monoclinic LaTaO4 was studied in evGW0, where its computed energy band gap equals 5.84 eV.
Measurements on ZrO2 (phase not stated) find a band gap of 5.8 eV. Within DFT-HSE06, ZrO2 [P-3m1] is found to have a computed energy band gap of 5.53 eV.
Within DFT-HSE06, RuTeSe [P213] is found to have a computed energy band gap of 1.15 eV.
Na3Al2H6F3 [P63/m] was studied in r2SCAN+rVV10, where its computed energy band gap equals 4.49 eV.
BiGaS3 [Pm] was studied in DFT-HSE06, where its computed energy band gap equals 2.68 eV.
Within DD-RSH-CAM with spin-orbit coupling, BeGa2Si2O8 [I41/acd] is found to have a computed energy band gap of 8.27 eV.
Mo5TcGe6Si6 [Cmm2] was studied in DFT-r2SCAN, where its computed energy band gap equals 0.00 eV.
Be4Ga5Al3O16 [P-1] was studied in DD-r2SCANH with spin-orbit coupling, where its computed energy band gap equals 7.91 eV.
In experiments on SrHfO3 (Pnma), the band gap is 6.1 eV (film, spectroscopic ellipsometry). SrHfO3 [Pnma] was studied in DD-r2SCANH with spin-orbit coupling, where its computed energy band gap equals 6.86 eV.
Within DFT-r2SCAN, Ru3Pt2 [P4/nmm] is found to have a computed energy band gap of 0.00 eV.
CsOCN [Ima2] was studied in DFT-HSE06, where its computed energy band gap equals 5.99 eV.
Within rev-vdW-DF2, TiTaS4 [Cc] is found to have a computed energy band gap of 0.00 eV.
Zn4Re2Te5O26 [P-3] was studied in DFT-HSE06, where its computed energy band gap equals 2.60 eV.
Within r2SCAN+U, BaCaFe2O5 [P4/mmm] is found to have a computed energy band gap of 1.91 eV.
TlYO2 [R-3m] was studied in DFT-HSE06, where its computed energy band gap equals 2.28 eV.
Within DFT-HSE06, LiZnGe3N5 [P21] is found to have a computed energy band gap of 3.36 eV.
Within DFT-HSE06, YAl3Te6 [P-31c] is found to have a computed energy band gap of 2.41 eV.
Within DD-r2SCANH, Li2CaMgAl2N4 [Pc] is found to have a computed energy band gap of 5.12 eV.
Within QSGW, Li2TiN2 [Pmma] is found to have a computed energy band gap of 3.19 eV.
Within DFT-HSE06, InAsS4 [I-4] is found to have a computed energy band gap of 2.93 eV.
ScOI [P6cc] was studied in DFT-HSE06, where its computed energy band gap equals 4.09 eV.
Na2Ba3HgPo2Te2 [R-3m] was studied in r2SCAN+rVV10, where its computed energy band gap equals 1.53 eV.
Within DFT-r2SCAN, Pt4InGe3 [Cmc21] is found to have a computed energy band gap of 0.00 eV.
Within DFT-HSE06, GeSi7 [P63mc] is found to have a computed energy band gap of 0.79 eV.
Within DD-r2SCANH with spin-orbit coupling, Ta2Co2GaAs [I-42d] is found to have a computed energy band gap of 1.32 eV.
AgCSO3F3 [R-3] was studied in r2SCAN+rVV10, where its computed energy band gap equals 3.33 eV.
Zn3Se2S [Imm2] was studied in DD-r2SCANH with spin-orbit coupling, where its computed energy band gap equals 3.06 eV.
Within r2SCAN+rVV10, GaVI2Br [Cmcm] is found to have a computed energy band gap of 1.15 eV.
KNaIn2S4 [R-3m] was studied in DFT-HSE06, where its computed energy band gap equals 2.95 eV.
Measurements on Y2SiO5 (C2/c) find an optical gap of 6.69 eV (8 K). Within DFT-HSE06, Y2SiO5 [P21/c] is found to have a computed energy band gap of 6.54 eV.
Within DFT-HSE06, NaAlZr2N4 [Cmcm] is found to have a computed energy band gap of 2.01 eV.
Within DD-r2SCANH with spin-orbit coupling, Ba16CuAl6NbSb8S40 [P1] is found to have a computed energy band gap of 1.79 eV.